Calculated properties

crystal, symmetry, case, measured, functional, remark, result
La2Rh2Cd, P4/mbm, -, -, r²SCAN, -, formation energy -0.67 eV atom⁻¹
PdH6C4O4, P21/m, (10-1) surface, -, r²SCAN+rVV10, -, specific surface energy 0.13 J/m2
HgInPSe, "R3m, rhombohedral", -, -, HSE06, -, calculated minimum direct band gap 0.60 eV; calculated band-gap energy (incl. SOC) 0.50 eV
Pb4GeTe5 (10-110) surface, "R-3m, rhombohedral", -, -, r²SCAN+rVV10, the crystal distorts in a learned potential, χ (semilocal DFT) 3.71 eV; semilocal IP 4.55 eV
ZnRuO4, P2/c, -, -, r²SCAN, -, largest atom-resolved magnetic moment 0.80 μ_B; magnetisation μ0M 0.00 T; FM stabilisation energy against the most favourable competing order -47 meV per magnetic atom
clinopyroxene MgGeO3, C2/c, -, "MgGeO3 (Pbca): optical gap 5.68 eV (polycrystal, 295 K, diffuse reflectance)", HSE06, -, calculated minimum direct band gap 4.75 eV
La2Pt3Si (102) surface, "Pmm2, orthorhombic", -, -, r²SCAN, -, specific surface energy 1.04 J/m2
LiBaSb (101) surface, "Pnma, orthorhombic", -, -, r²SCAN, -, ionisation energy 2.74 eV